DFT results

orthorhombic Ba2Si5N8 [No. 31] by r2SCAN => r2SCAN high-frequency relative permittivity 4.61
tetragonal Nb4MoMn [No. 123], (210) slab, NSP calculation by r2SCAN => γ_surf 2.80 J/m²
rhombohedral LiVO3 (lithium metavanadate) [No. 148] by HSE06 => theoretical smallest direct gap 4.10 eV [measured: LiVO3 (C2/c): band gap = 3.1 eV (powder, 295 K, diffuse reflectance)]
YRhGa3Ge [I4mm], (001) surface by r2SCAN => γ_surf 0.89 J/m²